DFT results

PET-MAD-S 1.6 (machine-learned potential) gives Hf3Sb2S3(10-10) in P-62m (d_slab = 12.5 Å) a surface formation energy of 1.2 J m⁻².

PBE+D3(BJ) gives SnPt2Se6 in C2/m a formation energy of -0.4 eV per atom.

GGA-PBEsol predicts that Ru2FeSn in Fm-3m has an average volume per atom of 15 Å³/atom. In the lab, Ru2FeSn (Fm-3m) shows a volume of 14.91 Å³/atom (diffraction).

GGA-PBEsol predicts that Ir_Pt⁰ in Ir2PtNiSi4 in Pm (32-atom supercell, referenced to the pure elements) (remark: doubtful: it includes the strain energy of another functional's geometry) has a defect formation energy of 0.1 eV.

GGA-PBE gives Au in Fm-3m a B0 of 141 GPa. In the lab, Au (Fm-3m) shows a bulk modulus of 173 GPa (fcc, 293 K, adiabatic, from elastic moduli).

PET-OMAD-S (machine-learned potential) predicts that Pb substituting for Ge in WMoGeSi3 in P4mm (1 in 4) has a substitution energy of 2.9 eV.

GGA-PBE gives CsCl-type CoFe(110) (d_slab = 6.0 Å) an electron work function of 4.7 eV.

PET-OMat-S+D3(BJ) (machine-learned potential) gives cubic mercury telluride in F-43m an average volume per atom of 35 Å³/atom. In the lab, it shows a volume of 33.50 Å³/atom (diffraction).

GGA-PBE gives a (11-20)-oriented surface of silicon carbide (SiC) in P3m1 (d_slab = 9.3 Å) a surface formation energy of 2.5 J m⁻². Measurements on SiC (hexagonal, P63mc) find a mean surface energy of 3 J/m².

LDA predicts that the (110) surface of Ti2MoAl in Fm-3m (4.4 Å film) (remark: doubtful: it includes the strain energy of another functional's geometry) has a surface formation energy of 2.4 J m⁻².

GGA-PBEsol gives Mn2ZnAl(110) in P4/mmm (d_slab = 5.8 Å) an electron work function of 4.1 eV.

vdW-DF-C09 gives As_Ga⁰ in CuPt-ordered In0.5Ga0.5As (28-atom supercell, referenced to the pure elements) (remark: doubtful: it includes the strain energy of another functional's geometry) a defect formation energy of 1.9 eV.